Relaxed structures from a DFT study of Mo on Zn's site in ZnO (P63mc)

They can include metastable forms, forms that only their symmetry keeps from distorting, and reference structures, such as a clean host or a free molecule. Many lattices were held, and may come from another functional.

A supercell with the defect (1 Mo, 36 O and 35 Zn atoms, charge +3, net moment 1 μB), relaxed in r2SCAN:
72
Lattice="9.7223 0 0 4.8612 8.4198 0 0 0 10.4402" pbc="T T T"
Zn 8.026 4.753 0.037
Zn 6.507 7.385 0.037
Zn 9.725 7.488 0.007
Zn 3.334 1.93 0.056
Zn 6.324 1.945 0.072
Zn 11.438 4.731 0.055
Zn 12.947 7.311 0.072
O 9.723 1.872 1.71
O 4.86 4.677 1.946
O 3.241 1.881 1.999
O 6.473 1.879 2.004
O 8.092 4.679 1.979
O 11.35 4.674 1.998
O 6.478 7.476 1.979
O 9.722 7.485 1.97
O 12.965 7.473 2.004
Zn 1.658 0.906 2.569
Zn 4.848 0.914 2.639
Zn 8.034 0.896 2.601
Zn 3.262 3.755 2.637
Zn 6.461 3.764 2.632
Zn 9.714 3.789 2.569
Zn 4.87 6.521 2.632
Zn 11.317 6.548 2.639
Zn 8.113 6.556 2.631
O 1.621 0.938 4.567
O 4.859 0.932 4.601
O 8.102 0.937 4.595
O 3.247 3.747 4.6
O 9.723 3.743 4.567
O 6.484 3.751 4.593
O 4.869 6.548 4.594
O 11.337 6.55 4.601
O 8.11 6.555 4.594
Zn 9.729 1.876 4.899
Zn 3.26 1.888 5.204
Zn 6.448 1.897 5.196
Zn 4.866 4.682 5.227
Zn 8.087 4.696 5.203
Zn 11.365 4.688 5.204
Zn 12.967 7.444 5.196
Zn 6.489 7.464 5.203
Zn 9.725 7.487 5.226
O 3.228 1.876 7.197
O 6.472 1.88 7.194
O 4.859 4.677 7.205
O 8.098 4.669 7.194
O 11.34 4.665 7.196
O 6.472 7.486 7.194
O 9.723 7.485 7.202
O 12.966 7.472 7.195
Zn 8.035 0.897 7.625
Zn 1.685 0.893 7.747
Zn 9.718 3.819 7.748
Zn 4.849 0.927 7.802
Zn 3.248 3.747 7.812
Zn 6.469 3.751 7.811
Zn 4.863 6.533 7.811
Zn 11.328 6.544 7.802
Zn 8.106 6.551 7.79
O 9.695 1.856 7.985
O 4.847 0.93 9.789
O 3.241 3.744 9.797
O 6.506 3.738 9.796
O 11.329 6.541 9.789
O 4.869 6.575 9.796
O 8.115 6.558 9.778
O 1.596 0.975 9.929
O 9.742 3.704 9.929
O 8.099 0.935 10.001
Mo 9.658 1.835 10.167
Zn 4.874 4.686 10.418

A supercell with the defect (1 Mo, 96 O and 95 Zn atoms, charge +3, net moment 1 μB), relaxed in r2SCAN:
192
Lattice="12.9631 0 0 6.4815 11.2264 0 0 0 15.6603" pbc="T T T"
Zn 12.965 7.501 0
Zn 11.358 10.284 0
Zn 14.563 10.28 0.003
Zn 3.359 1.926 0.075
Zn 9.544 1.941 0.082
Zn 11.25 4.763 0.058
Zn 14.688 4.753 0.074
Zn 17.795 10.102 0.082
Zn 8.13 10.167 0.059
O 12.972 1.875 1.702
O 3.235 1.877 2.013
O 6.482 1.87 1.964
O 9.729 1.877 2.01
O 4.861 4.678 1.963
O 8.106 4.677 1.96
O 11.344 4.669 1.997
O 14.586 4.669 2.012
O 6.482 7.489 1.96
O 9.725 7.486 1.963
O 12.965 7.481 1.97
O 16.203 7.486 1.964
O 8.095 10.295 1.997
O 11.341 10.294 1.97
O 14.589 10.294 1.972
O 17.832 10.294 2.01
Zn 1.64 0.922 2.627
Zn 4.879 0.926 2.633
Zn 8.079 0.925 2.638
Zn 11.309 0.917 2.643
Zn 6.482 3.744 2.608
Zn 12.962 3.765 2.626
Zn 4.863 6.549 2.608
Zn 8.102 6.549 2.606
Zn 11.344 6.569 2.628
Zn 14.584 6.568 2.632
Zn 9.741 9.346 2.629
Zn 16.182 9.342 2.637
Zn 12.962 9.355 2.611
Zn 3.267 3.757 2.652
Zn 9.702 3.762 2.651
Zn 6.488 9.328 2.651
O 4.86 0.936 4.596
O 8.107 0.937 4.599
O 1.594 0.952 4.581
O 11.371 0.952 4.589
O 3.243 3.744 4.611
O 6.483 3.744 4.578
O 9.725 3.743 4.609
O 12.964 3.711 4.581
O 11.346 6.547 4.592
O 14.582 6.548 4.596
O 4.863 6.551 4.578
O 8.104 6.551 4.577
O 6.483 9.357 4.609
O 9.723 9.359 4.592
O 12.964 9.356 4.582
O 16.207 9.36 4.599
Zn 3.244 1.871 5.22
Zn 6.481 1.88 5.223
Zn 9.721 1.873 5.229
Zn 4.872 4.685 5.225
Zn 8.094 4.685 5.222
Zn 11.346 4.683 5.221
Zn 14.585 4.681 5.22
Zn 6.484 7.474 5.222
Zn 9.72 7.483 5.22
Zn 12.964 7.491 5.226
Zn 16.21 7.481 5.223
Zn 8.107 10.291 5.221
Zn 11.349 10.289 5.226
Zn 14.578 10.288 5.226
Zn 17.825 10.288 5.229
Zn 12.968 1.874 5.303
O 3.242 1.872 7.201
O 6.478 1.876 7.198
O 9.718 1.872 7.211
O 4.862 4.679 7.2
O 8.097 4.679 7.197
O 11.34 4.681 7.201
O 14.585 4.679 7.201
O 6.48 7.48 7.197
O 9.718 7.482 7.196
O 12.962 7.483 7.201
O 16.206 7.48 7.197
O 8.103 10.286 7.201
O 11.341 10.291 7.201
O 14.581 10.29 7.2
O 17.823 10.287 7.211
O 12.96 1.869 7.306
Zn 1.669 0.906 7.818
Zn 4.869 0.933 7.82
Zn 8.084 0.931 7.816
Zn 11.294 0.908 7.824
Zn 3.249 3.747 7.818
Zn 6.48 3.745 7.823
Zn 9.711 3.753 7.815
Zn 12.962 3.798 7.818
Zn 4.862 6.547 7.824
Zn 8.1 6.548 7.822
Zn 11.338 6.56 7.82
Zn 14.584 6.558 7.82
Zn 6.485 9.341 7.815
Zn 9.73 9.346 7.82
Zn 16.191 9.343 7.816
Zn 12.96 9.354 7.822
O 4.859 0.934 9.806
O 8.091 0.931 9.802
O 3.24 3.743 9.808
O 6.481 3.742 9.806
O 9.721 3.751 9.804
O 14.58 6.548 9.806
O 4.86 6.55 9.806
O 8.104 6.551 9.804
O 11.344 6.552 9.806
O 16.194 9.35 9.803
O 6.488 9.351 9.805
O 9.726 9.356 9.806
O 12.961 9.355 9.803
O 1.638 0.923 9.854
O 11.322 0.924 9.878
O 12.961 3.764 9.854
Zn 12.966 1.873 10.02
Zn 3.275 1.889 10.43
Zn 6.475 1.875 10.419
Zn 9.666 1.898 10.405
Zn 4.869 4.683 10.42
Zn 8.09 4.687 10.421
Zn 11.311 4.704 10.43
Zn 14.615 4.7 10.43
Zn 6.483 7.471 10.421
Zn 9.722 7.484 10.416
Zn 12.964 7.491 10.419
Zn 16.203 7.478 10.419
Zn 17.819 10.23 10.406
Zn 8.109 10.25 10.43
Zn 11.348 10.29 10.419
Zn 14.575 10.287 10.418
O 3.237 1.882 12.432
O 6.478 1.876 12.407
O 9.712 1.887 12.418
O 4.861 4.678 12.409
O 8.1 4.678 12.409
O 11.334 4.673 12.433
O 14.591 4.669 12.432
O 6.481 7.482 12.409
O 9.719 7.483 12.405
O 12.965 7.481 12.407
O 16.205 7.48 12.408
O 8.093 10.285 12.433
O 11.34 10.295 12.407
O 14.587 10.293 12.406
O 17.832 10.273 12.418
Zn 11.291 0.905 12.793
Zn 1.695 0.892 12.966
Zn 4.878 0.928 13.027
Zn 8.076 0.926 13.024
Zn 6.48 3.745 13.026
Zn 3.266 3.757 13.049
Zn 9.697 3.76 13.043
Zn 12.963 3.827 12.968
Zn 4.862 6.547 13.026
Zn 8.101 6.548 13.023
Zn 11.34 6.573 13.023
Zn 14.585 6.567 13.027
Zn 6.484 9.324 13.043
Zn 9.742 9.341 13.024
Zn 16.181 9.339 13.024
Zn 12.962 9.355 13.021
O 12.941 1.857 13.208
O 4.847 0.928 15.013
O 8.091 0.923 15.01
O 3.235 3.74 15.034
O 6.486 3.735 15.012
O 9.74 3.736 15.03
O 14.57 6.541 15.013
O 4.857 6.557 15.012
O 8.114 6.556 15.009
O 11.355 6.55 15.009
O 6.484 9.376 15.03
O 9.73 9.365 15.009
O 12.961 9.355 15.006
O 16.187 9.353 15.01
O 12.983 3.702 15.15
O 11.34 0.936 15.225
O 1.598 0.973 15.152
Mo 12.899 1.832 15.39
Zn 8.081 4.697 15.649
Zn 6.487 7.458 15.648
Zn 6.467 1.87 15.651
Zn 4.887 4.694 15.651
Zn 9.73 7.488 15.65
Zn 16.195 7.472 15.651
